r2SCAN meta-GGA gives Cd2Mg2S3Se [R3m, rhombohedral] an average volume per atom of 24.8 A^3/atom.
r2SCAN+rVV10 gives Al4RuRh2 [R3m, rhombohedral] (+2% biaxial strain in the (0001) plane) an average volume per atom of 14.7 A^3/atom.
DFT (PBEsol) gives CrTa11 [Cmmm, orthorhombic] (+0.8% biaxial strain in the (100) plane) an average volume per atom of 17.3 A^3/atom.
Measurements on BiSBr (Pnma) find a volume of 26.00 Å³/atom (diffraction). PET-MAD-S 1.6+D3(BJ) (machine-learned potential) gives demicheleite-(Br) (BiSBr) [Pnma, orthorhombic] an average volume per atom of 27.5 A^3/atom.
MS2 predicts that RuMg2H6 [Fm-3m, cubic] has an average volume per atom of 7.9 A^3/atom.
DFT (PBEsol) gives PbY6Ge3Si4 [P1, triclinic] (-4.5% biaxial strain in the (001) plane) an average volume per atom of 20.2 A^3/atom.
MS-PBEl predicts that Rb2TiWN4 [I-4] has an average volume per atom of 19.3 A^3/atom.
r2SCAN meta-GGA gives Ba2CN2Cl2 [C2/m, monoclinic] an average volume per atom of 24.9 A^3/atom.